gallium tribromide (space group P21/c) / PBEsol / volume per atom: 34.2 Å³/atom [expt.: volume 32.76 Å³/atom (diffraction)]
KGaSnSe4 (space group I222) / SCAN / volume per atom: 31.4 Å³/atom
AlB2-type yttrium diboride / PBE / volume per atom: 12.1 Å³/atom [expt.: volume 11.98 Å³/atom (diffraction)]
cesium carbonate (space group P21/c) / HSEsol / volume per atom: 20.5 Å³/atom [expt.: volume 21.21 Å³/atom (diffraction)]
spinel cadmium chromium selenide (space group Fd-3m) / HSE06 / volume per atom: 22.6 Å³/atom [expt.: volume 22.12 Å³/atom (diffraction)]
Ba3Ho2P4S16 (space group Pbcn) / revPBE / volume per atom: 27.2 Å³/atom [expt.: volume 24.58 Å³/atom (293 K, diffraction)]
mercury indium sulfide thiospinel / optB86b-vdW / volume per atom: 23.5 Å³/atom [expt.: volume 22.57 Å³/atom (diffraction)]
SnGeS3 (space group P21/c) / rev-vdW-DF2 / volume per atom: 24.5 Å³/atom [expt.: volume 24.47 Å³/atom (diffraction)]